Within PW91, the (110) surface of RuRhAl2 (P4/mmm) (4.2 Å film) is found to have a D(E) averaged from about 0.2 eV below to about 0.2 eV above EF of 0.966 states/eV per atom.
Within DFT-PBE, wurtzite AlAs(10-10) (P63mc, no. 186) (7.0 Å film) is found to have an ionisation energy of 5.39 eV. As measured, AlAs (F-43m) has an ionisation energy of 6 eV.
Within r2SCAN+D3(BJ), a sheet of rhombohedral BiSbSeTe2 (R3m, no. 160) (1 layer) (remark: doubtful: it includes the strain energy of another functional's geometry) is found to have a formation energy per atom of -0.21 eV atom⁻¹.
Within DFT-r2SCAN, Ni substituting for Ru (site 2 of 4) in RuCo (P3m1) (6.25% Ni) is found to have a D(E) averaged from about 0.4 eV below to about 0.4 eV above EF of 1.053 states/eV per atom, a spin polarization ratio near the Fermi energy of -8.68 %, a net spin magnetization integrated over the cell of 27.16 μ_B and a highest spin magnetic moment among all atomic sites of 1.930 μ_B.
Within DFT-PBEsol, tetragonal Nb3B2 (P4/mbm, no. 127) is found to have a D(E) averaged from about 0.2 eV below to about 0.2 eV above EF of 0.289 states/eV per atom.
Within DFT-PBEsol, monoclinic MgZn4O5 (C2/m, no. 12) is found to have a computed VBM–CBM gap of 1.37 eV. Experimentally, Mg0.2Zn0.8O (wurtzite, P63mc) has a band gap of 3.58 eV (film, 300 K, UV-Vis transmittance and reflectance).
Within DFT-PBEsol, tetragonal In (I4/mmm, no. 139) is found to have a D(E) averaged from about 0.2 eV below to about 0.2 eV above EF of 0.466 states/eV per atom and an average band velocity magnitude at EF of 15.04 10⁵ m/s.
monoclinic MgCdZn2Se3S (Cm, no. 8) was studied in DFT (LDA) (remark: doubtful), where its highest Γ-point phonon frequency of the simulation cell equals 317.9 1/cm.
tetragonal Ca2ZrTiO6 (I4/m, no. 87) was studied in DFT-PBEsol (remark: doubtful: it includes the strain energy of another functional's geometry), where its formation energy per atom equals -3.26 eV atom⁻¹.
Within DFT (LDA), marcasite-type NiSb2 is found to have a D(E) averaged from about 0.2 eV below to about 0.2 eV above EF of 0.436 states/eV per atom.
Within PET-OMat-S+D3(BJ) (machine-learned potential), W2MoS3Se3 (Cm) is found to have a shear modulus (VRH average) of 36.17 GPa, a Young's modulus E in the Hill approximation of 89.25 GPa and a Poisson's ratio (Voigt–Reuss–Hill average) of 0.234.
A neutral vacant Sb site (Va(Sb)) in rhombohedral GaAlAsSb (R3m, no. 160) (28-atom cell, from the pure elements) was studied in PET-MAD-S 1.6 (machine-learned potential), where its defect formation enthalpy ΔHf equals 2.91 eV.
chalcopyrite CuAlTe2 was studied in DFT-HSE06, where its computed VBM–CBM gap equals 2.12 eV. As measured, it has a band gap of 2.06 eV.
The (11-20) surface of Mg2AsCl (R3m) (8.7 Å film) was studied in PBE+D3, where its ionisation energy equals 5.29 eV.
Within DFT (LDA), monoclinic GaAl (Pm, no. 6) is found to have a D(E) averaged from about 0.4 eV below to about 0.4 eV above EF of 0.373 states/eV per atom.
orthorhombic Mg2ZnO3(001) (Immm, no. 71) (13.6 Å film) was studied in DFT-PBE, where its ionisation energy equals 4.39 eV.
A neutral Se vacancy (site 3 of 3) in Zr4S2Se3Te3 (P3m1) (48-atom cell, from the pure elements) was studied in DFT-r2SCAN (remark: doubtful: it includes the strain energy of another functional's geometry), where its defect formation enthalpy ΔHf equals 2.45 eV.
Neutral H at an interstitial site (H(i)) in trigonal HfZrSn2S8 (P3m1, no. 156) (36-atom cell, from the pure elements) was studied in DFT-PBE (remark: doubtful: it includes the strain energy of another functional's geometry), where its defect formation enthalpy ΔHf equals 0.67 eV.
orthorhombic FeS(001) (Pnma, no. 62) (11.1 Å film) was studied in DFT-r2SCAN (remark: doubtful: it includes the strain energy of another functional's geometry), where its surface energy γ equals 0.56 J/m².
monoclinic HfTi3O8 (Pm, no. 6) was studied in DFT-PBEsol, where its lattice parameter a equals 6.034 Å, its lattice parameter b equals 3.789 Å and its c-axis lattice parameter equals 9.143 Å.
Within DFT (LDA), a (11-20) film of TiS (about 8 Å thick, with O for the outermost S) (remark: doubtful) is found to have a D(E) averaged from about 0.2 eV below to about 0.2 eV above EF of 0.529 states/eV per atom.
monoclinic GeSi2(001) (C2/c, no. 15) (12.9 Å film, hydrogen-capped) was studied in HSE06@PBE, where its computed VBM–CBM gap equals 1.26 eV.
Within RPBE, trirutile-type MgTa2O6 is found to have a computed min. direct gap of 3.039 eV. Experiment gives it an optical gap of 4.28 eV (at an unstated temperature, from the absorption edge in transmission, on a single crystal).
rhombohedral BiSbTe3 (R3m, no. 160) was studied in PBE+D3(BJ), where its C44 equals 35.81 GPa and its Poisson's ratio (Voigt–Reuss–Hill average) equals 0.239.